DFT results

Task: estimate the r2SCAN meta-GGA result for a sheet of In3GaSe3S (-0.75% biaxial strain in its plane).
Answer: electron band mass 0.24 mₑ

Task: estimate the GGA-PBEsol result for LuGa₃O₆ (space group No. 146).
Answer: electron band mass 0.26 mₑ

Q: What does PBE+D3(BJ) give for Al2Se2ClBr (space group Pmm2) (+1.2% biaxial strain in the (001) plane)?
A: The longest center-to-vertex distance in the Al coordination polyhedron is 2.624 Å and the perpendicular strain ε_⊥ along the (001) normal is -0.740 %.

Q: What does GGA-PBEsol give for Fe3PtNi (space group P4mm) (+2.4% uniaxial strain along [001])?
A: The volume per atom is 12 Å3/atom.

Q: What does PBE0@PBE give for Al₃GaO₆ (space group No. 146)?
A: The computed lowest direct bandgap is 7.098 eV.
When Al3GaO6 (alloy, R-3c) is measured, the band gap is 7.88 eV (film, XPS energy-loss onset).

Task: estimate the GGA-PBE result for hollandite KIr₄O₈ (space group No. 87) (-1% uniaxial deformation along [001]).
Answer: volume per atom 13 Å3/atom
As measured, unstrained KIr4O8 (I4/m) has a volume of 12.23 Å³/atom (110 K, diffraction).

Task: estimate the PET-MAD-S 1.6 (machine-learned potential) result for a two-dimensional crystal of SnGeO₄ (uniaxial strain of +1.6% parallel to the shortest primitive vector).
Answer: strain-induced change in total energy 2.808 meV per atom and in-plane uniaxial stress (+ tensile, − compressive) 2.078 N/m

Task: estimate the PET-OMAD-S (machine-learned potential) result for Cd₆SSe₂Te₃ (space group No. 5) (remark: without LO-TO splitting).
Answer: highest Γ-point phonon frequency 183 cm-1

Q: What does PET-OMat-S (machine-learned potential) give for Nb₃V₂N₅ (space group No. 12) (remark: not the ground state)?
A: The volume per atom is 10 Å3/atom.

Q: What does GGA-PBE give for GeZrTi2O8 (space group P-4m2) (remark: doubtful: it includes the strain energy of another functional's geometry)?
A: The enthalpy of formation is -2.6 eV atom⁻¹.

Task: estimate the GGA-PBEsol result for ZrSi₃O₈ (space group No. 21).
Answer: computed bandgap 4.3 eV

Task: estimate the GGA-PBE result for CrHfCN (space group No. 123) (in the TiHfCN lattice).
Answer: net magnetization 0.6 μ_B/atom

Task: estimate the GGA-PBEsol result for MgZn₄O₅ (space group No. 166).
Answer: volume per atom 10 Å3/atom

Task: estimate the HSEsol result for WCrO₆ (space group No. 6).
Answer: computed lowest direct bandgap 3.756 eV

Task: estimate the PET-OMat-S (machine-learned potential) result for Zr₂InN₂ (space group No. 139) (at 2 gigapascals).
Answer: minimum optical phonon frequency ω_min at the Γ point (imaginary modes negative) 87.01 cm-1

Task: estimate the GGA-PBE result for GaAlO₃ (space group No. 161) (-1.6% (0001) biaxial strain).
Answer: volume per atom 9 Å3/atom

Q: What does DFT-LDA give for Al₅InN₆ (space group No. 164) (applied [11̄00]–[0001] shear of +3.6%)?
A: The strain-induced change in total energy is 6.128 meV per atom and the shearing stress (τ) is 6.219 GPa.

Q: What does optB88-vdW give for YIn₂AlN₄ (space group No. 139) (remark: doubtful: the gap is so narrow that the bands may be crossed or inverted)?
A: The computed bandgap is 0.1 eV.

Task: estimate the WC result for Sr₂AlBiO₆ (space group No. 123) (in the Sr₂AlTaO₆ lattice).
Answer: density of electronic states g(E) within roughly 0.2 eV on either side of the Fermi level 0.025 states/eV per atom

Q: What does GGA-PBEsol give for Ba₂S₃ (space group No. 109) (+3% uniaxial deformation along [001])?
A: The directionally averaged hole effective mass (harmonic mean) is 1.269 mₑ, the strain-induced change in total energy is 4.103 meV per atom and the uniaxial normal stress (compression negative) is 1.571 GPa.

Task: estimate the r2SCAN meta-GGA result for RuCoAl₂ (space group No. 123) (-1.6% (001) biaxial strain) (remark: without LO-TO splitting).
Answer: highest Γ-point phonon frequency 394 cm-1

Task: estimate the GGA-PBE result for Ruddlesden–Popper Ba₃Zr₂O₇.
Answer: bulk modulus B_0 119 GPa

Task: estimate the HSE06 hybrid DFT result for Cu₂InGaO₄ (space group No. 164).
Answer: computed bandgap 1.7 eV

Task: estimate the LAK result for HfSnO2 (space group P321).
Answer: density of electronic states g(E) within roughly 0.4 eV on either side of the Fermi level 0.395 states/eV per atom

Q: What does rVV10 give for AlBP₂ (space group No. 12)?
A: The density is 2.576 g/cc, the average nearest-neighbor distance is 2.032 Å, the cell length a is 11.96 Å, the lattice constant b is 3.483 Å, the length of lattice vector c is 6.252 Å and the conventional-cell β is 99.22 °.

Task: estimate the PET-OMat-S (machine-learned potential) result for Fe2Pt3Pd3 (space group P4mm) (+0.8% biaxial strain in the (001) plane).
Answer: strain-induced change in total energy 1.196 meV per atom and mean in-plane normal stress in the tension-positive convention 1.594 GPa

Q: What does GFN1-xTB (tight binding) give for ZrSi₅N₈ (space group No. 82) (-1.6% uniaxial deformation along [100])?
A: The computed lowest direct bandgap is 1.886 eV.

Task: estimate the GGA-PBE result for WMoS6 (space group P4mm).
Answer: density 2.975 g/cc, average nearest-neighbor distance 2.222 Å, cell length a 6.355 Å, length of lattice vector c 6.525 Å and average distance from the S site to the atoms in its nearest-neighbour shell 2.286 Å

Task: estimate the GGA-PBEsol result for Ba2FeTaO6 (space group P4/mmm) (at 3 GPa).
Answer: volume per atom 13 Å3/atom

Task: estimate the rev-vdW-DF2 result for ZnSnN₂ (space group No. 6) (remark: doubtful: it includes the strain energy of another functional's geometry).
Answer: enthalpy of formation 0.1 eV atom⁻¹

Task: estimate the PET-OMat-S (machine-learned potential) result for TiMoN₂ (space group No. 9).
Answer: bulk modulus B_0 269 GPa

Task: estimate the GGA-PBEsol result for KYSn2O6 (space group P4/mmm).
Answer: directionally averaged hole effective mass (harmonic mean) 1.528 mₑ